Computed values

compound; symmetry; system; experiment; method; result
monoclinic C6HfZr5; #12; (100) biaxial strain, ε = +0.75%; -; r2SCAN meta-GGA; "longest distance from C to its first shell of neighbours 2.372 Å; strain normal to the (100) plane -0.391 %"
orthorhombic MnPtY; #51; with the lattice vectors of YNiMn; -; DFT (PBEsol); density of states within about 0.2 eV of the Fermi level 0.730 states/eV per atom
monoclinic NiSbSe4; #12; under an applied pressure of 1 GPa; -; r²SCAN+rVV10; volume 21.8 Å³/atom
orthorhombic Al4CuRh; #65; -; -; DFT (PBEsol); computed band gap 0.00 eV
tetragonal CdLa2O2PdSb2; #115; -; -; MACE-MPA-0 (machine-learned potential); bulk modulus 71 GPa
orthorhombic HfO3Pb; #46; under +3% shear between [001] and [010]; unstrained HfO3Pb (perovskite, Pbam): band gap = 3.4 eV (optical measurement); HSE06 hybrid DFT; computed band gap 3.16 eV
tetragonal Au4W; #87; -; -; PET-OMat-S (machine-learned potential); "elastic constant C44 32.52 GPa; Poisson's ratio (Hill average) 0.448; longitudinal speed of sound in a polycrystal 3.166 km/s; transverse speed of sound in a polycrystal 0.974 km/s; elastic Debye temperature 127.3 K"
monoclinic ScSi2; #12; -; -; HSE06 hybrid DFT; density of states within about 0.2 eV of the Fermi level 0.305 states/eV per atom